Calculated properties

When trigonal CaPdSn (No. 157) is calculated with r²SCAN, the density of states within about 0.4 eV of the Fermi level is 0.439 states/eV per atom. We ran HISS on Co_Pd in hexagonal Au3Pd (No. 194) (1 of 6 replaced) and found that its density of states within about 0.4 eV of the Fermi level is 0.228 states/eV per atom, its spin polarisation near the Fermi level is 0.59 %, its net spin moment of the cell is 2.052 μB and its largest spin moment on one atom is 2.028 μB. When tetragonal Ni4P2Sr (No. 136) is calculated with r²SCAN, the density of states within about 0.4 eV of the Fermi level is 0.720 states/eV per atom. When Ca6Zn5Ga (Cmmm) is calculated with PBEsol, the density of states within about 0.4 eV of the Fermi level is 0.615 states/eV per atom. When a neutral Zn-on-Hf antisite in HfZnGa6 (P4/mmm) (32-atom cell) is calculated with r²SCAN, the density of states within about 0.4 eV of the Fermi level is 0.365 states/eV per atom. We ran LDA on Au substituting for Co in FeCoHfSi2 (I-4m2) (1 in 5) and found that its density of states within about 0.4 eV of the Fermi level is 0.556 states/eV per atom. When rhombohedral barium bismuthate (No. 148) is calculated with PBEsol, the density of states within about 0.4 eV of the Fermi level is 0.073 states/eV per atom. When As_Ge in FeB-type zirconium monogermanide (1 of 16 replaced) is calculated with r²SCAN, the density of states within about 0.4 eV of the Fermi level is 0.315 states/eV per atom. When Y_i[0] in tetragonal AgAu3Ga4Y2 (No. 115) (simulation box of 30 atoms) is calculated with HISS, the density of states within about 0.4 eV of the Fermi level is 0.286 states/eV per atom. We ran AM05 on Sn substituting for Ca in Ca2CuO3 (Immm) (1 in 10) and found that its density of states within about 0.4 eV of the Fermi level is 0.161 states/eV per atom. We ran MGGAC on V_Pd[0] (next to 2 Ag, 8 Pd and 2 Pt) in tetragonal AgPd6Pt (No. 123) (simulation box of 32 atoms) and found that its density of states within about 0.4 eV of the Fermi level is 1.370 states/eV per atom. When V_In[0] in orthorhombic Al2InY5 (No. 69) (simulation box of 32 atoms) is calculated with HSEsol, the density of states within about 0.4 eV of the Fermi level is 0.733 states/eV per atom. We ran PBEsol on In_Pd in cubic PdRh7 (No. 225) (1 of 4 replaced) and found that its density of states within about 0.4 eV of the Fermi level is 1.447 states/eV per atom. We ran r²SCAN on V_Ba[0] (13-fold site) in orthorhombic Ba4BiOTe (No. 63) (simulation box of 28 atoms) and found that its density of states within about 0.4 eV of the Fermi level is 0.451 states/eV per atom. When W2Ti3V3Si8 (Pmm2) is calculated with HSE06, the density of states within about 0.4 eV of the Fermi level is 0.368 states/eV per atom. When HfTa2Sn (P21/m) is calculated with PBEsol, the density of states within about 0.4 eV of the Fermi level is 0.778 states/eV per atom. When Ga_Sb[0] in orthorhombic Ga2SbZr5 (No. 69) (simulation box of 32 atoms) is calculated with r²SCAN, the density of states within about 0.4 eV of the Fermi level is 1.084 states/eV per atom. We ran r²SCAN+rVV10 on In_Mg (site 2 of 2) in tetragonal FeMg2Rh4Zr (No. 123) (1 of 8 replaced) and found that its density of states within about 0.4 eV of the Fermi level is 0.236 states/eV per atom, its spin polarisation near the Fermi level is 4.49 %, its net spin moment of the cell is 17.51 μB and its largest spin moment on one atom is 3.513 μB. When Al substituting for B in BaIr2BP (I4mm) (1 in 5) is calculated with r²SCAN+SOC, the density of states within about 0.4 eV of the Fermi level is 0.270 states/eV per atom. We ran BEEF-vdW on HfZr5Al6 (Ima2) (far pair) and found that its density of states within about 0.4 eV of the Fermi level is 0.786 states/eV per atom. When Zn_Cu (8-fold site) in orthorhombic Cu3Ga2Y (No. 65) (1 of 18 replaced) is calculated with PBEsol, the density of states within about 0.4 eV of the Fermi level is 0.352 states/eV per atom. Experiment gives AsMnRb (P4/nmm) an ordered moment of 4.05 μB (powder, for Mn, 10.6 K, neutron diffraction). When tetragonal AsMnRb (No. 129) is calculated with MGGAC, the density of states within about 0.4 eV of the Fermi level is 0.311 states/eV per atom and the largest spin moment on one atom is 3.927 μB. When As_i[0] in hexagonal AsCNbTi (No. 186) (simulation box of 32 atoms) is calculated with GAM, the density of states within about 0.4 eV of the Fermi level is 0.361 states/eV per atom. When rhombohedral CCrN4Ti4 (No. 160) is calculated with r²SCAN+rVV10, the density of states within about 0.4 eV of the Fermi level is 0.322 states/eV per atom, the spin polarisation near the Fermi level is -2.63 % and the largest spin moment on one atom is 2.448 μB. We ran HSE06 on Zr_Sc in tetragonal AlCuSc2 (No. 123) (doped with 6.25% zirconium) and found that its density of states within about 0.4 eV of the Fermi level is 0.493 states/eV per atom. We ran PBEsol on antiperovskite InNSc3 and found that its density of states within about 0.4 eV of the Fermi level is 0.462 states/eV per atom. When P substituting for As in Pd7InSb2As2 (C2/m) (1 in 8) is calculated with PBEsol, the density of states within about 0.4 eV of the Fermi level is 0.342 states/eV per atom. We ran r²SCAN on YSc2CBi (P2/m) and found that its density of states within about 0.4 eV of the Fermi level is 0.723 states/eV per atom. When V_Ti[0] in hexagonal CMgTi2 (No. 194) (simulation box of 32 atoms) is calculated with HISS, the density of states within about 0.4 eV of the Fermi level is 0.484 states/eV per atom. We ran rVV10 on trigonal S7SeV4 (No. 156) and found that its density of states within about 0.4 eV of the Fermi level is 0.636 states/eV per atom, its spin polarisation near the Fermi level is 11.76 %, its largest spin moment on one atom is 0.687 μB and its energy of mixing from VSe2 and VS2 in the P-3m1 structure is -1.313 meV/atom. When trigonal C2N3Nb3Ta2 (No. 156) is calculated with rev-vdW-DF2, the density of states within about 0.4 eV of the Fermi level is 0.449 states/eV per atom. When trigonal Al8N8NaTi15 (No. 156) is calculated with HSE06, the density of states within about 0.4 eV of the Fermi level is 0.308 states/eV per atom.